First-principles data

r²SCAN run on CdAl2GeN4 [Pmn21] finished: magnetization M = 0.0 Bohr magnetons per atom
HSE run on In4Se3S2 [P3m1] finished: calculated electronic band gap = 1.2 eV
r²SCAN run on V3C2 [Cmcm], interstitial C finished: total magnetic moment of the cell with one extra C atom relative to the pristine cell = 0.00 Bohr magnetons
r²SCAN run on TcBe16Sn15As32 [P-4] finished: D_calc = 5.20 g/cm3, formation energy ΔEcp relative to the most competing phases = 32 meV atom⁻¹, energy of cohesion = 3.47 eV per atom
r²SCAN run on LaNiRhIn [Pmma] finished: average volume per atom = 20 Å³ per atom
HSE run on SnO [Cmce] finished: calculated Eg (direct) = 2.44 eV [experiment: SnO (P4/nmm): smallest direct gap = 2.5 eV]
r²SCAN+rVV10 run on Sc4C3(211) surface [I-43d] (remark: may be polar) finished: E_surf = 2.2 J/m²
r²SCAN run on ReSbO6 [P21/m] finished: G-modulus = 95 GPa, Young's modulus = 200 GPa
r²SCAN run on CaPd4Si2 [P42/mnm] finished: incompressibility = 142 GPa
r²SCAN+rVV10 run on MgZnSi2As4 [I-4] finished: G-modulus = 38 GPa, Young's modulus = 98 GPa
r²SCAN+U, with faces that a learned potential relaxed and DFT didn't run on CeNi(BO3)2 [R-3] finished: E_form of a 5 nm particle from MLFF-relaxed slabs not re-relaxed in DFT = -2.605 eV per atom
r²SCAN+rVV10 run on InGeSe3 [P-31m] finished: E_f(V_Se) at the surface = 1.38 eV
r²SCAN run on AlIrO4 [Cmmm] finished: incompressibility = 250 GPa
r²SCAN run on Sr2Pd [Pnma] finished: magnetization M = 0.0 Bohr magnetons per atom
r²SCAN run on Y2AgZn16 [R3m] finished: D_calc = 7.45 g/cm3, formation energy ΔEcp relative to the most competing phases = 0 meV atom⁻¹, energy of cohesion = 2.10 eV per atom, electronic DOS g(EF) = 0.27 per eV per atom
r²SCAN run on LaPdTl [P-62m] finished: average volume per atom = 25 Å³ per atom [experiment: volume = 24.02 Å³/atom (diffraction)]
r²SCAN+rVV10 run on CuMg3Hg12S16 [I-43m] finished: D_calc = 6.52 g/cm3, formation energy ΔEcp relative to the most competing phases = 65 meV atom⁻¹, energy of cohesion = 2.57 eV per atom, electronic DOS g(EF) = 0.29 per eV per atom
r²SCAN run on Ta3MoCo2(100) surface [Fmm2], non-spin-polarized finished: E_surf = 3.1 J/m²
r²SCAN run on KAsO2NH [R-3] finished: average volume per atom = 14 Å³ per atom
r²SCAN run on La3Co2Al3 [C2/m] finished: incompressibility = 64 GPa
the study of a defect (r²SCAN, against HSE06's band edges) run on BaCaSi [Pnma], interstitial Fe finished: defect formation energy at mid-gap under the most favorable growth conditions = 1.60 eV, interstitial E_f at EF = Eg/2 (elemental chemical potential) = 1.60 eV
r²SCAN run on Zr5InPb3(0001) surface [P63/mcm] finished: vacuum work function = 3.6 eV
r²SCAN+U, scaled to measurement run on orthorhombic CaHfO3 finished: Eem(Mn²⁺) from r²SCAN+U = 2.10 eV
HSE06 with spin-orbit coupling where it matters, averaged at 300 K, over all directions run on BaPt2S3 [P41212] finished: average hole effective mass (HSE06) = 1.33 m₀
HSE run on chalcopyrite AgGaSe2 [I-42d], neutral Se vacancy, Se-rich finished: defect formation energy = 2.8 eV
HSE run on La3BiO6 [Ibca] finished: calculated Eg (direct) = 4.03 eV, bandgap calculated with spin–orbit coupling (SOC) = 3.66 eV
r²SCAN run on Mo2MnB2 [P4/mbm] finished: E_form = -0.5 eV per atom
r²SCAN run on BaCe2O4 [Pnma] finished: D_calc = 6.58 g/cm3, formation energy ΔEcp relative to the most competing phases = -35 meV atom⁻¹, energy of cohesion = 6.48 eV per atom, electronic DOS g(EF) = 0.05 per eV per atom
r²SCAN run on CaNiF6 [R-3] finished: E_form = -2.7 eV per atom
r²SCAN run on Li3LaPd2(20-1) surface [C2/m] finished: vacuum work function = 2.7 eV
r²SCAN run on CuAl2AsSe2 [I-4m2] finished: ionisation energy of a hydrogen-like donor = 36.4 meV, donor Bohr radius = 21.1 angstrom, static relative permittivity εr screening a point charge = 9.4
r²SCAN run on scheelite-type AgTcO4(112) surface finished: ionization potential = 7.3 eV